Calculated properties

TPSS predicts that orthorhombic GaAlN<sub>2</sub> (Pmn2<sub>1</sub>, No. 31) (at a pressure of 6 GPa) has a volume of 10.7 Å³/atom. PBE predicts that cubic Cs<sub>2</sub>MoZnF<sub>6</sub> (Fm-3m, No. 225) has a volume of 24.0 Å³/atom. rigid-ion Morse (force field) predicts that Sr3ZrTi2O9 (P-3m1) (+3% uniaxial strain along [0001]) has a volume of 13.0 Å³/atom. MACE-MPA-0 (machine-learned potential) predicts that tetragonal BaMnSb<sub>2</sub> (I4/mmm, No. 139) (-2.4% (001) biaxial strain) (remark: not the ground state) has a volume of 29.9 Å³/atom. Experiment gives unstrained BaMnSb2 (I4/mmm) a volume of 31.22 Å³/atom (diffraction). PBE predicts that tetragonal LaCu<sub>2</sub>Si<sub>2</sub> (I4/mmm, No. 139) has a volume of 17.2 Å³/atom. PBE predicts that zinc-blende mercury selenide (F-43m, No. 216) (-2.4% (111) biaxial strain) has a volume of 29.8 Å³/atom. Measurements on unstrained HgSe (F-43m) find a volume of 27.98 Å³/atom (diffraction). PBE predicts that Y2CdZrO6 (P21/c) (-1.5% uniaxial strain along [100]) has a volume of 14.0 Å³/atom. PET-OMat-S (machine-learned potential) predicts that monoclinic Ti<sub>4</sub>CN<sub>3</sub> (C2/m, No. 12) (+1.2% (001) biaxial strain) has a volume of 9.9 Å³/atom.